First-principles data

Within PET-MAD-S 1.6+D3(BJ) (machine-learned potential), cubic aluminum phosphide is found to have a G_VRH of 48.20 GPa, a VRH-averaged elastic modulus E of 120.9 GPa, a second-order elastic constant C11 of 124.7 GPa, a second-order elastic constant C12 of 60.79 GPa, a second-order elastic constant C44 of 63.51 GPa and a Poisson's ratio (Hill) of 0.255.

Within SevenNet-l3i5 (machine-learned potential), TiVWNbO8 [Pmmm] (remark: doubtful: it relaxed to a cell whose proportions differ from the given one's by over 8%) is found to have a G_VRH of 62.57 GPa, a VRH-averaged elastic modulus E of 170.6 GPa, a Γ-point frequency of the computational cell's topmost phonon branch of 691.8 1/cm, a TiW2NbO8–TiV2NbO8 mixing energy (Pmmm endmembers as reference) of -46.61 meV/atom, a Poisson's ratio (Hill) of 0.363 and a v_L (polycrystal) of 6.958 km s⁻¹.

Within GFN1-xTB (tight binding), InGa3SbP3 [R3m] is found to have a G_VRH of 28.50 GPa, a VRH-averaged elastic modulus E of 75.19 GPa, a Γ-point frequency of the computational cell's topmost phonon branch of 326.5 1/cm, an In4SbP3–Ga4SbP3 mixing energy (P-43m endmembers as reference) of -117.9 meV/atom, a Poisson's ratio (Hill) of 0.319 and a Vickers hardness predicted by an empirical model of 4.304 GPa.

Within PET-MAD-S 1.6 (machine-learned potential), MgTiB4 [Immm] is found to have a G_VRH of 151.7 GPa, a VRH-averaged elastic modulus E of 341.1 GPa, a Γ-point frequency of the computational cell's topmost phonon branch of 794.4 1/cm, a MgB2–TiB2 mixing energy (P6/mmm endmembers as reference) of 36.94 meV/atom, a Poisson's ratio (Hill) of 0.125 and a v_L (polycrystal) of 9.958 km s⁻¹.

monoclinic VRu2IrO8 [Pm] was studied in PET-OMat-S (machine-learned potential), where its G_VRH equals 102.8 GPa, its VRH-averaged elastic modulus E equals 270.4 GPa, its Γ-point frequency of the computational cell's topmost phonon branch equals 721.5 1/cm and its Ru3IrO8–V3IrO8 mixing energy (P2/m endmembers as reference) equals 16.31 meV/atom.

FeSO4F [C2/c] was studied in DFT-PBEsol (remark: not the ground state), where its G_VRH equals 37.37 GPa, its VRH-averaged elastic modulus E equals 90.71 GPa, its largest single-site spin moment (m_max) equals 3.837 μB, its Poisson's ratio (Hill) equals 0.214, its v_L (polycrystal) equals 5.525 km s⁻¹ and its polycrystalline shear wave velocity equals 3.333 km s⁻¹. In experiments on it, the ordered moment is 4.32 μB (for Fe, 2 K, neutron powder diffraction).

Ni5AgIn6 [Pmmm] was studied in MACE-MPA-0 (machine-learned potential), where its G_VRH equals 40.93 GPa, its VRH-averaged elastic modulus E equals 106.0 GPa and its Poisson's ratio (Hill) equals 0.295.

Bi3AsSe6 [Cm] was studied in MACE-MPA-0+D3(BJ) (machine-learned potential), where its G_VRH equals 15.48 GPa and its VRH-averaged elastic modulus E equals 40.42 GPa.